Computed values

compound & space group & system & measured & theory & remark & cell volume per atom [Å³/atom] \\
\hline
hexagonal Fe$_5$W & P$\bar{6}$2m, No. 189 & - & - & EAM (force field) & - & 12 \\
hexagonal lanthanum indate (LaInO$_3$) & P6$_3$/mmc, No. 194 & [11$\bar{2}$0] axis strained uniaxially by -1% & unstrained LaInO3 (Pnma): volume 13.97 Å³/atom (295 K, diffraction) & HSE06 & - & 16 \\
cubic Mg$_3$MnO$_4$ & Pm$\bar{3}$m, No. 221 & - & - & LDA & - & 9 \\
tetragonal CdMgS$_2$ & P$\bar{4}$m2, No. 115 & - & - & PBEsol & - & 24 \\
tetragonal tungsten digermanide (WGe$_2$) & I4/mmm, No. 139 & - & - & PBEsol & - & 15 \\
hexagonal IrLaZn & P$\bar{6}$m2, No. 187 & - & - & optB88-vdW & - & 22 \\
orthorhombic In$_3$NbO$_4$ & Imm2, No. 44 & - & - & r²SCAN & - & 19 \\
orthorhombic RuW & Pmma, No. 51 & - & - & PET-OMat-S (machine-learned potential) & - & 15 \\
orthorhombic As$_2$B$_3$InN$_2$ & Amm2, No. 38 & - & - & PBEsol & - & 15 \\
hexagonal SSc$_2$Se & P6$_3$/mmc, No. 194 & - & - & PET-OMat-S (machine-learned potential) & - & 19 \\
In2P2S2TeSe5 & P1 & - & - & PBEsol & - & 27 \\
cubic Laves phase Co$_2$Yb & - & +2% equibiaxial strain in (001) & unstrained Co2Yb (Fd-3m): volume 15.04 Å³/atom (diffraction) & PBEsol & - & 15 \\
ilmenite-type magnesium metasilicate & - & - & volume 8.75 Å³/atom (diffraction) & r2SCAN+D3(BJ) & - & 9 \\
trigonal CaCuIrLa & P3m1, No. 156 & - & - & PET-OMat-S (machine-learned potential) & - & 25 \\
tetragonal yttrium dicarbide & - & [110] axis strained uniaxially by +2% & unstrained YC2 (I4/mmm): volume 13.95 Å³/atom (diffraction) & HSE06 & - & 14 \\
tetragonal Ir$_2$Si$_2$Sr & I4/mmm, No. 139 & - & - & LDA & - & 17 \\
TiAu & P4/mmm & - & TiAu (Pm-3m): volume 17.23 Å³/atom (diffraction) & SCAN & doubtful: it relaxed to a cell whose proportions differ from the given one's by over 8% & 16 \\
orthorhombic In$_2$La$_3$ & Immm, No. 71 & -1.2% equibiaxial strain in (010) & - & PET-OMAD-S (machine-learned potential) & - & 30 \\
cubic RhW$_2$ & Fd$\bar{3}$m, No. 227 & - & - & rev-vdW-DF2 & - & 16 \\
orthorhombic B$_4$Sc$_3$ & Immm, No. 71 & - & - & SG4 & - & 12 \\
trigonal BaCd$_2$SrZn$_2$ & P$\bar{3}$m1, No. 164 & - & - & PBEsol & - & 28 \\
cubic CuGaRhTi & F$\bar{4}$3m, No. 216 & +1.2% equibiaxial strain in (111) & - & r2SCAN+rVV10 & - & 14 \\
cubic CuGaIrPd & F$\bar{4}$3m, No. 216 & under 10 GPa & - & optB88-vdW & - & 13 \\
YZrIr2Ga & F222 & - & - & r²SCAN & - & 20 \\